Calculated properties

With GGA-PBE, we obtain for Sn₂Cu₅Ag in Pm (uniaxial strain ε = +0.8% along [001]) a mean density of states in a window of roughly ±0.2 eV centred on E_F of 0.276 states/eV per atom, a strain energy E_s of 0.244 meV per atom and a uniaxial stress (tension positive) of 0.672 GPa.
Calculations on WGeSi in I4mm with GGA-PBEsol yield a mean density of states in a window of roughly ±0.2 eV centred on E_F of 0.150 states/eV per atom, an average Fermi velocity of 4.992 10⁵ m/s, a Voigt–Reuss–Hill shear modulus of 168.4 GPa, an E_Hill of 401.1 GPa, an elastic stiffness coefficient c11 of 391.6 GPa and an elastic stiffness coefficient c12 of 139.9 GPa.
With DFT-LDA, we obtain for NbHfSr₂O₆ in P4/mmm a mean density of states in a window of roughly ±0.2 eV centred on E_F of 0.211 states/eV per atom.
Calculations on Ta₂CaSrO₆ in Imm2 (ε_biax = -3.6% in the (001) plane, all other strains zero) with r²SCAN yield a mean density of states in a window of roughly ±0.2 eV centred on E_F of 0.271 states/eV per atom and a mean in-plane stress σ_∥ (positive = tensile) of -16.87 GPa.
With GGA-PBEsol, we obtain for BiPtRhNa in F-43m a mean density of states in a window of roughly ±0.2 eV centred on E_F of 0.890 states/eV per atom and an average Fermi velocity of 2.635 10⁵ m/s.
With r²SCAN, we obtain for Au₂Sc in Fd-3m a mean density of states in a window of roughly ±0.2 eV centred on E_F of 1.139 states/eV per atom.
With r2SCAN+D3(BJ), we obtain for Mo₂NbS₃Se₃ in P3m1 (ε_biax = +0.75% in the (0001) plane) a mean density of states in a window of roughly ±0.2 eV centred on E_F of 0.283 states/eV per atom, a strain energy E_s of 1.530 meV per atom and a mean in-plane stress σ_∥ (positive = tensile) of 1.854 GPa.
With PW91, we obtain for NiCo₃Si₄ in R3 a mean density of states in a window of roughly ±0.2 eV centred on E_F of 0.391 states/eV per atom.
Calculations on CdSiAs₂ (cadmium silicon arsenide) in P3m1 with r²SCAN yield a mean density of states in a window of roughly ±0.2 eV centred on E_F of 0.336 states/eV per atom and an average Fermi velocity of 3.790 10⁵ m/s.
With vdW-DF-C09, we obtain for NbSTe in P-6m2 a mean density of states in a window of roughly ±0.2 eV centred on E_F of 1.196 states/eV per atom.
With revTPSS, we obtain for V6OsGe in Pm-3 a mean density of states in a window of roughly ±0.2 eV centred on E_F of 0.852 states/eV per atom.
With GGA-PBE, we obtain for CuSmBiO₄ in I4mm (uniaxial strain ε = +0.8% along [100]) a mean density of states in a window of roughly ±0.2 eV centred on E_F of 0.731 states/eV per atom, a spin polarization near the Fermi level of 86.54 %, a maximum local spin moment of 4.947 μB, a strain energy E_s of 0.336 meV per atom and a uniaxial stress (tension positive) of 1.054 GPa.
With GGA-PBE, we obtain for MnAu₂ScO₄ in P-3m1 a mean density of states in a window of roughly ±0.2 eV centred on E_F of 0.203 states/eV per atom, a spin polarization near the Fermi level of 99.98 % and a maximum local spin moment of 3.787 μB.
With revPBE, we obtain for VMoO5 in I4mm a mean density of states in a window of roughly ±0.2 eV centred on E_F of 0.302 states/eV per atom.
Calculations on AlSb (aluminum antimonide) in Pmmn with GGA-PBEsol yield a mean density of states in a window of roughly ±0.2 eV centred on E_F of 0.479 states/eV per atom and an average Fermi velocity of 7.323 10⁵ m/s.
Calculations on L10 FePt with PW91 yield a mean density of states in a window of roughly ±0.2 eV centred on E_F of 0.666 states/eV per atom, an average Fermi velocity of 5.058 10⁵ m/s, a spin polarization near the Fermi level of -40.65 % and a maximum local spin moment of 2.905 μB. Experimentally, it has an ordered moment of 2.8 μB (for Fe, by neutron diffraction, on a bulk sample).